{"formula": "tantalum zirconium nitride (Ta3ZrN4)", "sg": "#187", "xc": "LDA (VWN)", "density of states within about 0.2 eV of the Fermi level [states/eV per atom]": 0.286}
{"formula": "HgZn7S4Se4", "sg": "#156", "xc": "DFT (PBEsol)", "energy of formation [eV/atom]": -0.65}
{"formula": "CaZnOS", "sg": "P3m1", "xc": "DFT (PBEsol)", "highest zone-centre vibration of the computed cell [cm⁻¹]": 527.4}
{"formula": "Zr3PdPt2Zn3In3", "sg": "Imm2", "case": "at 5 GPa", "xc": "DFT (r2SCAN)", "longest distance from Zn to its first shell of neighbours [Å]": 3.326, "change in volume [%]": -3.357}
{"formula": "InBNP", "sg": "#160", "case": "at 5 GPa", "xc": "PET-OMAD-S (machine-learned potential)", "lowest optical phonon at the zone centre (negative if imaginary) [cm⁻¹]": 133.6}
{"formula": "monoclinic nickel diphosphide", "case": "-1.5% biaxial strain in the (010) plane", "xc": "GAM", "lowest optical phonon at the zone centre (negative if imaginary) [cm⁻¹]": 120.7}
{"formula": "CdAlSbTe", "sg": "R3m", "xc": "evGW0@r2SCAN", "calculated smallest direct gap [eV]": 2.004}
{"formula": "Ca2BiSbO6", "sg": "#12", "xc": "hybrid DFT (HSE06)", "remark": "without LO-TO splitting", "top optical phonon [cm-1]": 701}
{"formula": "Sr-Co-In compound SrCo2In2", "sg": "#139", "case": "on the lattice of SrIr2In2", "xc": "r2SCAN+SOC", "calculated band gap [eV]": 0.00}
{"formula": "Ni-Pd compound Ni3Pd", "sg": "#69", "measured": "Ni0.75Pd0.25 (alloy, Fm-3m): saturation moment per atom = 0.59 μB", "xc": "hybrid DFT (HSE06)", "net moment [μB/atom]": 0.77}
{"formula": "zirconium titanium tin sulfide (ZrTiSnS6)", "sg": "#8", "xc": "optB88-vdW", "volume [Å³/atom]": 22.2}
{"formula": "CdSiF6", "sg": "R-3", "xc": "HSE03", "mean electron mass [m_e]": 0.61}
{"formula": "phosphorus mononitride (PN)", "sg": "#12", "xc": "rev-vdW-DF2", "volume [Å³/atom]": 20.2}
{"formula": "MoGeSi", "sg": "I4mm", "xc": "DFT (r2SCAN)", "volume [Å³/atom]": 14.2}
{"formula": "In2PAs", "sg": "P21/m", "xc": "DFT (LDA)", "bulk modulus [GPa]": 61}
{"formula": "Mg2Zn2Se3Te", "sg": "#5", "xc": "hybrid DFT (HSE06)", "volume [Å³/atom]": 26.3}
{"formula": "thallium palladium mercury chloride (Tl2PdHgCl6)", "sg": "#12", "case": "+3% shear strain between [001] and [010]", "xc": "DFT (LDA)", "energy relative to the unstrained cell [meV/atom]": 0.806, "shear stress [GPa]": 0.357}
{"formula": "Ag2CuSbSe4", "sg": "#121", "xc": "PET-OMat-S (machine-learned potential)", "lowest optical phonon at the zone centre (negative if imaginary) [cm⁻¹]": 40.74, "mean lattice thermal conductivity at 300 K [W/(m K)]": 0.994, "lattice thermal conductivity across the c axis at 300 K [W/(m K)]": 0.995, "lattice thermal conductivity along the c axis at 300 K [W/(m K)]": 0.993, "mean lattice thermal conductivity at 300 K with a single isotope of each element [W/(m K)]": 0.997}
{"formula": "NiAs-type SnCu", "sg": "#194", "case": "+2% biaxial strain in the (0001) plane", "measured": "unstrained SnCu (P63/mmc): volume = 19.33 Å³/atom (diffraction)", "xc": "MS-B86bl", "volume [Å³/atom]": 19.0}
{"formula": "SrPtGa", "sg": "P63/mmc", "xc": "hybrid DFT (HSE06)", "calculated band gap [eV]": 0.00}
{"formula": "Ti-Nb-Mn compound TiNbMn2", "sg": "#123", "xc": "DFT (PBEsol)", "bulk modulus [GPa]": 215}
{"formula": "wurtzite gallium nitride", "measured": "thermal conductivity = 2.3 W/(cm K) (wurtzite, 298 K), thermal conductivity = 2 W/(cm K) (single crystal, 1e+18 carriers per cm³, in the basal plane, 298 K, n-type, laser flash), thermal conductivity = 2 W/(cm K) (single crystal, 1e+18 carriers per cm³, along c, 298 K, n-type, laser flash)", "xc": "PET-MAD-S 1.6 (machine-learned potential)", "mean lattice thermal conductivity at 300 K [W/(m K)]": 216.3, "lattice thermal conductivity across the c axis at 300 K [W/(m K)]": 215.6, "lattice thermal conductivity along the c axis at 300 K [W/(m K)]": 217.8, "mean lattice thermal conductivity at 300 K with a single isotope of each element [W/(m K)]": 294.4}
{"formula": "Zr3S2Se4", "sg": "#164", "case": "+2% biaxial strain in the (0001) plane, other dimensions held", "xc": "HSE06+D3(BJ)", "calculated band gap [eV]": 0.94}
{"formula": "ordered Mg0.4Zn0.6Se", "sg": "#119", "xc": "DFT (PBEsol)", "static permittivity": 9.0}
{"formula": "Eu4SSe2Te", "sg": "Cmmm", "xc": "DFT (PBEsol)", "energy of formation [eV/atom]": -2.02}
{"formula": "CdAlSiN3", "sg": "P21", "case": "+3% biaxial strain in the (100) plane, other dimensions held", "xc": "DFT (PBEsol)", "lowest optical phonon at the zone centre (negative if imaginary) [cm⁻¹]": 103.1}
{"formula": "titanium cobalt phosphide (Ti4CoP)", "sg": "#97", "xc": "DFT (r2SCAN)", "resistivity times mean free path, ρλ (along c) [10⁻¹⁶ Ω m²]": 12.29}
{"formula": "tin zinc selenide (SnZn4Se5)", "sg": "#119", "xc": "PBEsol+D3(BJ)+U", "mean electron mass [m_e]": 0.44}
{"formula": "Ti-Co compound Ti2Co", "sg": "#140", "case": "on the lattice of Zr2Co", "measured": "unstrained Ti2Co (Fd-3m): band gap = 0 eV (a metal, no gap)", "xc": "DFT (LDA)", "calculated band gap [eV]": 0.00}
{"formula": "Co-Ni-Cu-Al compound CoNiCuAl3", "sg": "#156", "case": "+1.6% biaxial strain in the (11-20) plane, other dimensions held", "xc": "hybrid DFT (HSE06)", "calculated band gap [eV]": 0.00}
{"formula": "ordered CdS0.2Se0.8", "sg": "#160", "xc": "DFT (PBEsol)", "volume [Å³/atom]": 27.4}
{"formula": "zinc-blende boron arsenide", "measured": "volume = 13.63 Å³/atom (diffraction)", "xc": "AFQMC", "volume [Å³/atom]": 13.6}